First-principles data

According to PET-OMat-S (machine-learned potential), tetragonal Co6FeMn [P4/mmm] has an average volume per atom of 11.0 Å3/atom.
According to PBE, rhombohedral MgBaOTe [R3m] has an average volume per atom of 25.7 Å3/atom.
Experiment gives TaPd3 (I4/mmm) a volume of 15.01 Å³/atom (diffraction). According to CHGNet 0.3.0 (machine-learned potential), D022 TaPd3 [I4/mmm] has an average volume per atom of 15.6 Å3/atom.
According to SevenNet-0 (machine-learned potential), rhombohedral Al2YLaO6 [R32] has an average volume per atom of 10.8 Å3/atom.
At the r²SCAN level, tetragonal Zr2SrBaO6 [P4/mmm] shows an average volume per atom of 14.6 Å3/atom.
According to PET-OMat-S (machine-learned potential), Pt2SiGe [Pmc21] (+1% biaxial strain in the (001) plane) has an average volume per atom of 16.2 Å3/atom.
At the GFN1-xTB (tight binding) level, monoclinic Ti3HfN4 [C2/m] ((100)-plane biaxial strain: +1.2%) shows an average volume per atom of 9.6 Å3/atom.
At the PBE level, Tm2Co2Hg [P4/mbm] shows an average volume per atom of 19.1 Å3/atom.